| compound | symmetry | case | theory | remark | result | expt. |
|---|---|---|---|---|---|---|
| tetragonal ordered Li₀.₅Na₀.₅Al₀.₅Ga₀.₅S₂ | #82 | - | DFT-HSE06 | doubtful: two programs disagree under PBEsol | average distance between Ga and its 4 nearest neighbours 2.294 Å | - |
| hexagonal Ni₅Re | #189 | - | DFT (LDA) | - | N(E) within ~0.2 eV of EF 1.303 states/eV per atom | - |
| LuNi2Si2 | I4/mmm | -1% uniaxial strain along [100] | DFT-HSE06 | - | N(E) within ~0.2 eV of EF 0.414 states/eV per atom; strain energy 0.887 meV atom⁻¹; uniaxial stress (tension positive) -1.891 GPa | - |
| tetragonal CrTi₄ | #87 | - | DFT-HSE06 | - | softest optical mode frequency at q = 0 (negative if unstable) 89.57 cm⁻¹ | - |
| CdY2Ag | P4/mmm | - | DFT-PBEsol | - | N(E) within ~0.2 eV of EF 1.011 states/eV per atom; average electron speed at the Fermi level 2.758 10⁵ m/s; GH 26.15 GPa; Young's modulus (Voigt–Reuss–Hill average) 69.65 GPa; elastic stiffness c11 89.78 GPa; elastic stiffness c12 59.53 GPa | - |
| hexagonal TiHf₂N | #194 | - | DFT-HSE06 | - | formation energy from the elements -0.89 eV per atom | - |
| orthorhombic Pt₂PdK₂Te₄ | #69 | - | DFT-HSE06 | doubtful: the cell and its end members may not have kept one structure | ΔH_mix relative to K₂Pt₃Te₄ (Fmmm) and K₂Pd₃Te₄ (Fmmm) -0.266 meV atom⁻¹ | - |
| Ta4Au | Fmmm | -1% biaxial strain in the (010) plane | v2-sregTM | - | calculated E_gap 0.00 eV | - |
| rhombohedral Mg₃Pb₄Se₂Te₅ | #160 | - | DFT-PBEsol | - | atomic volume 37.2 Å³/atom | - |
| tetragonal In₂BaO₂ | #141 | constrained to the BaAu₂O₂ lattice | DFT-r2SCAN | - | softest optical mode frequency at q = 0 (negative if unstable) -331.4 cm⁻¹ | - |
| orthorhombic Cu₂SiS₃ | #44 | constrained to the Cu₂GeS₃ lattice | DFT-r2SCAN | - | softest optical mode frequency at q = 0 (negative if unstable) 74.05 cm⁻¹ | - |
| tetragonal AuNbTiHf | #99 | - | DFT-PBEsol | - | B0 151 GPa | - |
| orthorhombic ZrLi₂Cs₂Se₄ | #21 | - | DFT-r2SCAN | - | ⟨ε∞⟩ 3.820; static refractive index n(0) averaged over directions 1.954 | - |
| Sr2GeO4 | Fddd | - | DFT-r2SCAN | - | formation energy from the elements -2.73 eV per atom | - |
| PtZn2Al | P63/mmc | - | BEEF-vdW | - | formation energy from the elements -0.48 eV per atom | - |
| Tl2SnTe | I-42d | - | DFT (LDA) | without LO-TO splitting | highest Γ-point phonon frequency 165 cm⁻¹ | - |
| Mg2GaSn | I4/mmm | - | DFT (LDA) | - | N(E) within ~0.2 eV of EF 0.421 states/eV per atom; average electron speed at the Fermi level 11.91 10⁵ m/s | - |
| NiPtPd8Bi2 | C2/m | - | DFT-HSE06 | - | formation energy from the elements -0.26 eV per atom | - |
| rhombohedral CuLaSi₂ | #166 | - | AM05 | - | atomic volume 18.5 Å³/atom | - |
| orthorhombic NiPtCoMn | #47 | biaxially strained by +1.5% in the (001) plane | DFT-PBEsol | without LO-TO splitting | highest Γ-point phonon frequency 259 cm⁻¹ | - |
| tetragonal ordered Ta₀.₅Nb₀.₅Pt₄ | #83 | - | r2SCAN+SOC | - | atomic volume 15.6 Å³/atom | - |
| TiZr2N3 | P63/mmc | - | PET-OMAD-S (machine-learned potential) | - | atomic volume 13.0 Å³/atom | - |
| trigonal Sn₃HfS₄Se₄ | #156 | - | DFT (LDA) | - | calculated E_gap 0.33 eV | - |
| monoclinic ordered In₀.₅Ga₀.₅N | #8 | - | DFT-HSE06 | - | calculated E_gap 1.60 eV | In0.5Ga0.5N (alloy, wurtzite, P63mc): band gap 1.75 eV (film, 295 K, optical absorption) |